Co2FeAl (Fm-3m) was studied in DFT-r2SCAN, where its maximum atomic magnetic moment μ$_{max}$ equals 2.93 Bohr magnetons, its magnetization equals 1.29 T and its magnitude of the spin polarisation P at the Fermi energy equals 64 %. Experiment gives it a saturation magnetisation of 1.23 T (bulk). Experiment gives CoFe0.5Al0.5 (Pm-3m) an ordered moment of 2.68 μB (film, 10 nm, for Fe, 300 K, XMCD sum rules).
Within r2SCAN+rVV10, Nb$_{3}$SeS$_{4}$ (P$\bar{6}$m2, no. 187) (remark: the magnetic order is undecided) is found to have a maximum atomic magnetic moment μ$_{max}$ of 0.40 Bohr magnetons, a magnetization of 0.00 T, a magnitude of the spin polarisation P at the Fermi energy of 0.00 % and an energetic preference for ferromagnetism over the lowest-lying alternative ordering of -8 meV per magnetic atom.
Y$_{6}$Ta$_{5}$C$_{11}$ (R$\bar{3}$m, no. 166) was studied in DFT-r2SCAN (remark: the magnetic order is undecided), where its maximum atomic magnetic moment μ$_{max}$ equals 0.41 Bohr magnetons, its magnetization equals 0.00 T, its magnitude of the spin polarisation P at the Fermi energy equals 0.00 % and its energetic preference for ferromagnetism over the lowest-lying alternative ordering equals -1 meV per magnetic atom.
MnCoPtSn (F$\bar{4}$3m, no. 216) was studied in DFT-r2SCAN, where its maximum atomic magnetic moment μ$_{max}$ equals 3.98 Bohr magnetons, its magnetization equals 1.14 T, its magnitude of the spin polarisation P at the Fermi energy equals 90 % and its energetic preference for ferromagnetism over the lowest-lying alternative ordering equals 141 meV per magnetic atom.
Li$_{13}$W$_{15}$N$_{28}$ (R$\bar{3}$, no. 148) was studied in DFT-r2SCAN (remark: the magnetic order is undecided), where its maximum atomic magnetic moment μ$_{max}$ equals 0.16 Bohr magnetons, its magnetization equals 0.00 T, its magnitude of the spin polarisation P at the Fermi energy equals 0.00 % and its energetic preference for ferromagnetism over the lowest-lying alternative ordering equals -1 meV per magnetic atom.
Sr$_{5}$Co$_{2}$N$_{4}$ (P4/ncc, no. 130) was studied in DFT-r2SCAN, where its maximum atomic magnetic moment μ$_{max}$ equals 1.60 Bohr magnetons, its magnetization equals 0.00 T and its energetic preference for ferromagnetism over the lowest-lying alternative ordering equals -8 meV per magnetic atom.
GeMoO$_{4}$ (Cmmm, no. 65) was studied in r2SCAN+U, where its maximum atomic magnetic moment μ$_{max}$ equals 1.07 Bohr magnetons and its energetic preference for ferromagnetism over the lowest-lying alternative ordering equals -149 meV per magnetic atom.
Within DFT-r2SCAN, WCo6Ga (Fm-3m) is found to have a maximum atomic magnetic moment μ$_{max}$ of 1.48 Bohr magnetons, a magnetization of 0.00 T, a magnitude of the spin polarisation P at the Fermi energy of 0.00 % and an energetic preference for ferromagnetism over the lowest-lying alternative ordering of -19 meV per magnetic atom.
GaTi$_{3}$O$_{8}$ (P$\bar{1}$, no. 2) was studied in r2SCAN+U (remark: the magnetic order is undecided), where its maximum atomic magnetic moment μ$_{max}$ equals 0.64 Bohr magnetons, its magnetization equals 0.09 T and its energetic preference for ferromagnetism over the lowest-lying alternative ordering equals 0.0 meV per magnetic atom.
Ti$_{2}$VO$_{4}$ (Imma, no. 74) was studied in DFT-r2SCAN, where its maximum atomic magnetic moment μ$_{max}$ equals 2.01 Bohr magnetons, its magnetization equals 0.15 T and its magnitude of the spin polarisation P at the Fermi energy equals 100 %.
Within r2SCAN+U, Pr$_{2}$NiO$_{4}$ (Cmce, no. 64) (remark: 4f moments left out) is found to have a maximum atomic magnetic moment μ$_{max}$ of 1.61 Bohr magnetons, a magnetization of 0.00 T and an energetic preference for ferromagnetism over the lowest-lying alternative ordering of -122 meV per magnetic atom.
Within DFT-r2SCAN, Mo$_{4}$FeCo$_{3}$Si$_{4}$ (Pm, no. 6) is found to have a maximum atomic magnetic moment μ$_{max}$ of 2.20 Bohr magnetons, a magnetization of 0.24 T, a magnitude of the spin polarisation P at the Fermi energy of 8 % and an energetic preference for ferromagnetism over the lowest-lying alternative ordering of 6 meV per magnetic atom.
Mg2MnGeO6 (R3) was studied in r2SCAN+U, where its maximum atomic magnetic moment μ$_{max}$ equals 2.63 Bohr magnetons, its magnetization equals 0.37 T and its energetic preference for ferromagnetism over the lowest-lying alternative ordering equals 5 meV per magnetic atom.
Within DFT-r2SCAN, Zn$_{2}$Rh$_{3}$O$_{8}$ (R$\bar{3}$m, no. 166) is found to have a maximum atomic magnetic moment μ$_{max}$ of 0.40 Bohr magnetons, a magnetization of 0.00 T and an energetic preference for ferromagnetism over the lowest-lying alternative ordering of -14 meV per magnetic atom.
Within DFT-r2SCAN, Mn$_{6}$Ge$_{2}$B (Fm$\bar{3}$m, no. 225) is found to have a maximum atomic magnetic moment μ$_{max}$ of 3.14 Bohr magnetons, a magnetization of 0.00 T, a magnitude of the spin polarisation P at the Fermi energy of 0.00 % and an energetic preference for ferromagnetism over the lowest-lying alternative ordering of -51.3 meV per magnetic atom.
NaMn$_{2}$FeO$_{6}$ (C2/m, no. 12) was studied in r2SCAN+U (remark: the magnetic order is undecided), where its maximum atomic magnetic moment μ$_{max}$ equals 3.95 Bohr magnetons, its magnetization equals 0.09 T and its energetic preference for ferromagnetism over the lowest-lying alternative ordering equals -41 meV per magnetic atom.
Ag$_{14}$CuIn$_{6}$Ga$_{7}$O$_{28}$ (P$\bar{3}$, no. 147) was studied in r2SCANh, where its maximum atomic magnetic moment μ$_{max}$ equals 0.14 Bohr magnetons and its magnetization equals 0.00 T.
Within DFT-r2SCAN, Ru$_{3}$O$_{3}$F$_{8}$ (C2/c, no. 15) is found to have a maximum atomic magnetic moment μ$_{max}$ of 1.26 Bohr magnetons and a magnetization of 0.00 T.
Within DFT-r2SCAN, quaternary Heusler MnCoRhSn is found to have a maximum atomic magnetic moment μ$_{max}$ of 3.72 Bohr magnetons, a magnetization of 1.04 T, a magnitude of the spin polarisation P at the Fermi energy of 43 % and an energetic preference for ferromagnetism over the lowest-lying alternative ordering of 145 meV per magnetic atom. Experimentally, it has a saturation moment per atom of 1.208 μB (5 K, SQUID magnetometry).
Within DFT-r2SCAN, CrTi5N6 (C2/m) is found to have a maximum atomic magnetic moment μ$_{max}$ of 2.17 Bohr magnetons, a magnetization of 0.00 T, a magnitude of the spin polarisation P at the Fermi energy of 0.00 % and an energetic preference for ferromagnetism over the lowest-lying alternative ordering of -46 meV per magnetic atom.
MgIn$_{30}$MoO$_{32}$ (P4mm, no. 99) was studied in DFT-r2SCAN (remark: the magnetic order is undecided), where its maximum atomic magnetic moment μ$_{max}$ equals 1.02 Bohr magnetons, its magnetization equals 0.02 T, its magnitude of the spin polarisation P at the Fermi energy equals 76 % and its energetic preference for ferromagnetism over the lowest-lying alternative ordering equals 0.9 meV per magnetic atom.
Within r2SCAN+rVV10, Bi$_{2}$CoIrSe$_{2}$ (P2$_{1}$, no. 4) (remark: the magnetic order is undecided) is found to have a maximum atomic magnetic moment μ$_{max}$ of 0.29 Bohr magnetons, a magnetization of 0.01 T, a magnitude of the spin polarisation P at the Fermi energy of 38 % and an energetic preference for ferromagnetism over the lowest-lying alternative ordering of 1 meV per magnetic atom.
Within DFT-r2SCAN, Ca$_{7}$Ti$_{6}$Al$_{5}$ (P$\bar{4}$m2, no. 115) (remark: the magnetic order is undecided) is found to have a maximum atomic magnetic moment μ$_{max}$ of 0.30 Bohr magnetons, a magnetization of 0.00 T and a magnitude of the spin polarisation P at the Fermi energy of 8 %.
AlV$_{2}$O$_{4}$ (Imma, no. 74) was studied in DFT-r2SCAN, where its maximum atomic magnetic moment μ$_{max}$ equals 1.83 Bohr magnetons, its magnetization equals 0.00 T, its magnitude of the spin polarisation P at the Fermi energy equals 0.00 % and its energetic preference for ferromagnetism over the lowest-lying alternative ordering equals -175 meV per magnetic atom.